Computed values

compound; space group; system; functional; remark; result; observed
MgSiN₂; P3m1; -; r2SCAN+D3(BJ)-ATM; -; bulk elastic modulus 168 GPa; MgSiN2 (Pna21): bulk modulus 184 GPa (powder)
ordered InP₀.₂₅Sb₀.₇₅; Amm2; -; DFT (PBE); -; calculated energy band gap 0.00 eV; -
alpha-SnO; P4/nmm; sheet, 4 layers; PBE+D3(BJ); -; "mean nearest-neighbour distance 2.246 Å; out-of-plane distance between the outermost atoms 16.66 Å; average interlayer distance d 4.773 Å"; -
PdNiGe; P4/nmm; (001) surface, 18.9 Å film; r2SCAN meta-GGA; -; work function 4.35 eV; -
15R-SiC; -; arsenic replacing carbon (site 2 of 5), sublattice concentration 1/20; DFT (PBEsol); -; "cell parameter a 3.117 Å; c-axis length 38.28 Å; ⟨d⟩ from the doped site to its 4 NNs 2.217 Å; ΔV_atom/V_atom 3.698 %"; -
RbTlSnF₆; P3m1; (112̄0) surface, slab thickness = 9.3 Å; HSE06 hybrid DFT; -; calculated energy band gap 6.19 eV; -
ordered Ga₀.₅Al₀.₅P; P1; indium replacing gallium (site 1 of 4), sublattice concentration 1/8; DFT (PBE); doubtful: it includes the strain energy of another functional's geometry; ΔE_sub 0.38 eV; -
KBi2; Fd-3m; neutral Bi vacancy, 24-atom cell; SCAN; doubtful: the k-mesh, or the interpolation on it, may be too coarse; average DOS within approximately ±0.4 eV of the Fermi level 0.274 states/eV per atom; -
hcp Zn; -; (101̄0) surface, slab thickness = 6.8 Å; RPBE; doubtful; average DOS within approximately ±0.4 eV of the Fermi level 0.338 states/eV per atom; -
CoRu; -; slab model of the (001) surface, ≈12 Å thick, Ru → Al substitution at the outermost Ru sites; r2SCAN meta-GGA; doubtful; work function 4.46 eV; -
Ba₂SrSi₆; C2/m; (010) surface, slab thickness = 6.0 Å; DFT (PBEsol); -; average DOS within approximately ±0.2 eV of the Fermi level 0.559 states/eV per atom; -
CoFe; P2₁/m; (010) surface, slab thickness = 8.0 Å; DFT (PBE); -; calculated energy band gap 0.00 eV; bulk CoFe (phase not stated): band gap 0 eV (metallic, no gap)